crystal, symmetry, case, measured, method, remark, result
Zn5STe4, R3m, -, -, PET-OMat-S (machine-learned potential), -, shear modulus (Hill average) 21.51 GPa; Young's modulus (Hill average) 55.59 GPa; elastic constant C11 77.09 GPa; elastic constant C12 31.08 GPa; elastic constant C13 23.48 GPa; elastic constant C33 90.51 GPa
magnesium metagermanate, C2/m, -, "MgGeO3 (ilmenite structure, R-3): longitudinal speed of sound = 7.97 km/s (polycrystal), transverse speed of sound = 4.21 km/s (polycrystal)", PBE, -, shear modulus (Hill average) 66.82 GPa; Young's modulus (Hill average) 167.8 GPa; Poisson's ratio (Hill average) 0.256; longitudinal speed of sound in a polycrystal 6.916 km/s; transverse speed of sound in a polycrystal 3.962 km/s
SnTiO3, Pm-3m, keeping the SnZrO3 lattice, -, PBEsol, -, shear modulus (Hill average) 51.20 GPa; Young's modulus (Hill average) 127.2 GPa; elastic constant C11 124.1 GPa; elastic constant C12 61.07 GPa; elastic constant C44 70.90 GPa
Sn3SeTe2, P-3m1, -, -, LDA, -, shear modulus (Hill average) 33.20 GPa; Young's modulus (Hill average) 82.61 GPa; elastic constant C11 97.00 GPa; elastic constant C12 24.81 GPa; elastic constant C13 40.98 GPa; elastic constant C33 76.63 GPa
HgFeAl4S8, F-43m, -, -, MACE-MPA-0 (machine-learned potential), -, shear modulus (Hill average) 33.17 GPa; Young's modulus (Hill average) 87.99 GPa; elastic constant C11 108.2 GPa; elastic constant C12 72.56 GPa; elastic constant C44 50.24 GPa; Poisson's ratio (Hill average) 0.326
WNbO4, P-421m, -, -, PET-OMat-S (machine-learned potential), doubtful: it relaxed to a cell whose proportions differ from the given one's by over 8%, shear modulus (Hill average) 69.16 GPa; Young's modulus (Hill average) 185.7 GPa; elastic constant C11 244.8 GPa; elastic constant C12 176.0 GPa; elastic constant C13 160.1 GPa; elastic constant C33 285.6 GPa
trigonal tellurium, -, -, "shear modulus = 16 GPa (trigonal), Young's modulus = 41 GPa, C11 = 32.57 GPa (single crystal), C12 = 8.6 GPa (trigonal, adiabatic), C13 = 24.5 GPa (single crystal)", PBE, -, shear modulus (Hill average) 14.75 GPa; Young's modulus (Hill average) 35.83 GPa; elastic constant C11 29.01 GPa; elastic constant C12 6.91 GPa; elastic constant C13 20.00 GPa
wurtzite ZnS, P63mc, -, "shear modulus = 33.3 GPa (single crystal), Young's modulus = 87.3 GPa (single crystal), C11 = 122 GPa (single crystal, ultrasonic), C12 = 66.3 GPa, C13 = 50.9 GPa, C33 = 140.8 GPa", PET-OMAD-S (machine-learned potential), -, shear modulus (Hill average) 35.01 GPa; Young's modulus (Hill average) 90.94 GPa; elastic constant C11 125.4 GPa; elastic constant C12 56.07 GPa; elastic constant C13 42.62 GPa; elastic constant C33 145.3 GPa